First-principles data

Formula, Symmetry, Functional, Remark, Highest optical phonon frequency at Γ [1/cm], experiment
cubic Sr2NiWO6, Fm-3m, r2SCAN+U, has imaginary modes; without LO-TO splitting, 875, "Sr2NiWO6 (I4/m): highest zone-centre phonon = 850 cm⁻¹ (powder, Raman)"